Within r2SCAN meta-GGA, In3PAsSb in C2221 is found to have a wavenumber of the lowest-lying optical phonon at the Brillouin zone centre (negative if imaginary) of 47.20 cm-1, a κ_l,avg (300 K) of 13.21 W m-1 K-1 and an average lattice thermal conductivity of the isotopically pure crystal at 300 K of 13.24 W m-1 K-1.
Within MACE-MPA-0 (machine-learned potential), PbSnGe2Si2 in P-1 is found to have a transverse acoustic velocity v_T in polycrystalline form of 1.886 km/s and an elastic Debye temperature θ_D of 211.2 K.
Within WC, Mo3Sb in Pm-3n is found to have a wavenumber of the lowest-lying optical phonon at the Brillouin zone centre (negative if imaginary) of 99.43 cm-1.
Within DFT (PBEsol), Al3NP2 in P3m1 (10 GPa) is found to have a mean atomic volume of 15.5 Å3/atom.
Within r2SCAN meta-GGA, L12 Ni3Co in Pm-3m is found to have a mean atomic volume of 10.6 Å3/atom.
RuTi2Zr2 in R-3m was studied in DFT (PBEsol), where its K_0 equals 134 GPa.
Within GW (G0W0 from PBE), HfSi5C6 in R3 (+3% biaxial strain parallel to (0001)) is found to have a theoretical electronic band gap of 1.94 eV.
Within r2SCAN meta-GGA, Mn4Zn3GaSi4 in Amm2 (on the lattice of Mn4Zn3GaGe4) (remark: without LO-TO splitting) is found to have a maximum zone-center phonon frequency (no LO-TO splitting) of 331 cm-1.
Within SOGGA11-X, ZnMgSe2 in R3m (+3% biaxial (0001) strain at constant perpendicular cell length) is found to have a theoretical electronic band gap of 4.15 eV.
Within r2SCAN+D3(BJ), berndtite (SnS2) in P-3m1 (+2.4% strain along [11-20], no Poisson relaxation) is found to have an energy difference ΔE with respect to the unstrained lattice of 5.120 meV per atom and an axial stress under uniaxial loading (tensile positive) of 2.975 GPa.
Within BEEF-vdW, ZnBeGe2N4 in I-4 (4.5 GPa) is found to have a theoretical lowest direct band-gap energy E_dir of 2.448 eV.
Within HSE06 hybrid DFT, RbBrF6 in R-3m (+1.5% biaxial strain parallel to (10-10)) (remark: without LO-TO splitting) is found to have a maximum zone-center phonon frequency (no LO-TO splitting) of 594 cm-1. Measurements on unstrained RbBrF6 (R-3) find a highest zone-centre phonon of 564 cm⁻¹ (powder, Raman spectroscopy at room temperature).
Within sX-LDA, AgCuCdSnSeS3 in P1 is found to have a theoretical electronic band gap of 0.91 eV.
Within r2SCAN meta-GGA, Au2Pt in C2/m is found to have a mean atomic volume of 16.7 Å3/atom.
Within r2SCAN meta-GGA, In5GaAsPSb4 in Cm (-0.5% uniaxial strain along [100]) is found to have a distance from Sb to its farthest first-shell neighbor of 2.857 Å and a mean transverse normal strain of 0.166 %.
Within HSE03, Cu4Ni in I4/m (+2.4% biaxial strain parallel to (001)) is found to have a theoretical electronic band gap of 0.00 eV. Experiment gives unstrained Cu0.8Ni0.2 (alloy) a band gap of 0 eV (metallic, no gap).
SnCaBeSiP4 in I-4 was studied in r2SCAN meta-GGA, where its mean atomic volume equals 22.2 Å3/atom.
Within evGW0@PBEsol, Te2Se in P63mc is found to have a theoretical lowest direct band-gap energy E_dir of 0.770 eV.
Within r2SCAN meta-GGA, InGeSbSe4 in R3m (remark: doubtful: it includes the strain energy of another functional's geometry) is found to have an E_f of -0.36 eV atom⁻¹.
Al2PSb in R3m was studied in PET-OMat-S (machine-learned potential), where its mean atomic volume equals 25.3 Å3/atom.
BiNiIn2AgSb in C2 (8 GPa) was studied in GAM, where its mean atomic volume equals 20.6 Å3/atom.
Within DFT (PBEsol), B4N2PAs in R3m (+2.4% uniaxial strain along [11-20]) is found to have a wavenumber of the lowest-lying optical phonon at the Brillouin zone centre (negative if imaginary) of 151.2 cm-1.
Ti2MoPd3Ge3 in Amm2 was studied in r2SCAN meta-GGA, where its mean density of states in a window of roughly ±0.2 eV centred on E_F equals 0.710 states/eV per atom.
Within G0W0+BSE, LaSr2SbO6 in C2/m (remark: doubtful) is found to have a binding energy E_bind of the lowest momentum-direct exciton of 0.822 eV and a refractive index at λ = 589 nm from the Bethe–Salpeter equation of 1.912.
AuCsTe in Cmcm was studied in r2SCAN meta-GGA (remark: without LO-TO splitting), where its maximum zone-center phonon frequency (no LO-TO splitting) equals 189 cm-1.
Within PET-OMAD-S+D3(BJ) (machine-learned potential), Cd4Zn2Se3STe2 in C2 is found to have a transverse acoustic velocity v_T in polycrystalline form of 1.522 km/s and an elastic Debye temperature θ_D of 172.0 K.
ZnCdMg6S8 in P4/mmm was studied in DD-r2SCANH, where its theoretical lowest direct band-gap energy E_dir equals 2.399 eV.
Nb2MoTaTi2C6 in C2 (-0.5% biaxial strain parallel to (001)) was studied in r2SCAN meta-GGA, where its mean density of states in a window of roughly ±0.4 eV centred on E_F equals 0.323 states/eV per atom, its energy difference ΔE with respect to the unstrained lattice equals 1.063 meV per atom and its half-trace of the in-plane stress tensor (compression negative) equals -3.224 GPa.
Within Tersoff (force field), SiGe2 in C2221 is found to have a ΔE_mix vs. P43212 Ge and P43212 Si of 18.47 meV per atom.
Within DFT (PBEsol), CdLiKTe2 in P3m1 (remark: doubtful) is found to have an average electronic part of the relative permittivity of 6.157, a κ_l,avg (300 K) of 1.677 W m-1 K-1, a lattice thermal conductivity κ_⊥ (normal to c) at 300 K of 2.020 W m-1 K-1, a c-axis phonon thermal conductivity κ_ph at T = 300 K of 0.991 W m-1 K-1, an average lattice thermal conductivity of the isotopically pure crystal at 300 K of 1.701 W m-1 K-1 and an isotropically averaged refractive index n(λ → ∞) of 2.481.
Al4PbSb4S in R3m was studied in PET-OMat-S (machine-learned potential), where its mean atomic volume equals 31.3 Å3/atom.
SrLaAsS in R3m (+3.6% shear strain between [11-20] and [0001]) was studied in r2SCAN meta-GGA, where its mean nearest-neighbour distance equals 3.001 Å, its smallest first-neighbour distance of lanthanum equals 2.975 Å and its distance from La to its farthest first-shell neighbor equals 3.110 Å.